{"formula": "Mo3Al", "sg": "Immm", "xc": "PBEsol", "N(E) within ~0.2 eV of EF [states/eV per atom]": 0.746, "average vF [10⁵ m/s]": 3.801}
{"formula": "Rb2Se3(110) surface", "sg": "Cmc2_1", "case": "6.2 Å thin film", "xc": "PBE+D3", "remark": "doubtful: it includes the strain energy of another functional's geometry", "surface energy σ [J/m^2]": 0.35}
{"formula": "Ni2InBi", "sg": "Pmn2_1", "xc": "SevenNet-l3i5 (machine-learned potential)", "minimum optical phonon frequency ω_min at the Γ point (imaginary modes negative) [1/cm]": 67.25}
{"formula": "3R-AgNiO2", "sg": "R-3m", "case": "substitutional Ge impurity at the Ni site, 14.3% Ge substitution", "xc": "PBE", "a [Å]": 2.975, "c-axis length [Å]": 18.56, "mean dopant–neighbour distance over the 6 closest atoms [Å]": 1.941, "atomic volume change ΔΩ/Ω0 [%]": 1.330}
{"formula": "Sr2HfO4", "sg": "Pbam", "xc": "PBE0@PBE", "computed band gap [eV]": 5.85}
{"formula": "Mo2S2SeTe", "sg": "Pm", "xc": "PBE+D3(BJ)", "cell volume per atom [A^3/atom]": 19.7}
{"formula": "Fe(001) surface", "sg": "Fm-3m", "case": "8.5 Å thin film", "xc": "PBEsol", "remark": "doubtful", "N(E) within ~0.2 eV of EF [states/eV per atom]": 1.063, "electron spin polarization in an energy window around EF [%]": -6.63, "maximum atom-resolved spin moment [μB]": 2.560}
{"formula": "In2GaSbAs2", "sg": "P3m1", "case": "substitutional Si impurity at the Ga site (next to 3 As and 1 Sb), substituted fraction x = 1/6", "xc": "r²SCAN", "substitution energy E_sub [eV]": 1.57}
{"formula": "SrAl2Si2(11-20) surface", "sg": "P-3m1", "case": "10.4 Å thin film", "xc": "r²SCAN", "computed smallest direct gap [eV]": 0.607}
{"formula": "alpha-NaCoO2(11-20) surface", "case": "7.2 Å thin film", "xc": "MACE-MPA-0 (machine-learned potential)", "surface energy σ [J/m^2]": 0.99}
{"formula": "Si2GeSn", "sg": "P-4m2", "case": "+2% biaxial strain in the (001) plane", "xc": "LDA", "computed E_LUMO − E_HOMO [eV]": 0.000}
{"formula": "monoclinic GeP", "sg": "C2/m", "case": "sheet, 1 layer", "xc": "r2SCAN+D3(BJ)", "mean nearest-neighbour (NN) spacing [Å]": 2.334, "thickness excluding van der Waals radii [Å]": 4.895, "a [Å]": 3.610, "unit-cell edge length b [Å]": 21.11}
{"formula": "α-LiAlO2", "sg": "R-3m", "xc": "r²SCAN", "computed band gap [eV]": 7.03}
{"formula": "PbBi(110) surface", "sg": "P4/mmm", "case": "10.0 Å thin film", "xc": "r2SCAN+SOC", "work function φ [eV]": 3.78}
{"formula": "CaF2", "sg": "Fm-3m", "xc": "PBE+D3", "cell volume per atom [A^3/atom]": 13.9, "expt.": "volume 13.59 Å³/atom (diffraction)"}
{"formula": "Li2ClF(110) surface", "sg": "P4/mmm", "case": "7.1 Å thin film", "xc": "r2SCAN+D3(BJ)", "conduction band minimum below the vacuum level [eV]": 0.69}
{"formula": "ferroelectric LiNbO3", "sg": "R3c", "xc": "PBEsol", "cell volume per atom [A^3/atom]": 10.6, "expt.": "volume 10.62 Å³/atom (300 K, diffraction)"}
{"formula": "In6N5P", "sg": "P3m1", "xc": "LDA+SOC", "N(E) within ~0.4 eV of EF [states/eV per atom]": 0.071}
{"formula": "NiAs-type MgTe", "sg": "P6_3/mmc", "case": "substitutional Se impurity at the Te site, substituted fraction x = 1/24", "xc": "r²SCAN", "substitution energy E_sub [eV]": -0.66}
{"formula": "4H-ZnS", "sg": "P6_3mc", "case": "+2.4% biaxial strain in the (0001) plane", "xc": "PBE", "a [Å]": 3.941, "c-axis length [Å]": 12.42, "expt.": "unstrained ZnS (4H, P63mc): a = 3.82, c = 12.48 Å"}
{"formula": "TiNbRu2", "sg": "P4/mmm", "case": "neutral missing Ru atom, pure-element reservoirs, 32-atom supercell", "xc": "LDA", "remark": "doubtful: it includes the strain energy of another functional's geometry", "formation energy E_f [eV]": 1.58}
{"formula": "CrB-type CaSi(001) surface", "sg": "Cmcm", "case": "5.8 Å thin film", "xc": "PBEsol", "surface energy σ [J/m^2]": 1.02}
{"formula": "Cd2Zn3S5", "sg": "Cm", "case": "neutral Zn self-interstitial, 30 atoms per supercell", "xc": "PBEsol", "computed largest eigenvalue gap in the neighborhood of the Fermi level [eV]": 0.978, "computed E_LUMO − E_HOMO [eV]": 0.293}
{"formula": "fcc Ir", "xc": "PBE", "a [Å]": 3.868, "ρ [g cm⁻³]": 22.06, "mean nearest-neighbour (NN) spacing [Å]": 2.735, "average distance between Ir and its 12 nearest neighbours [Å]": 2.735, "expt.": "a = 3.839 Å (fcc, synthetic), density 22.42 g/cm³ (fcc, 293 K)"}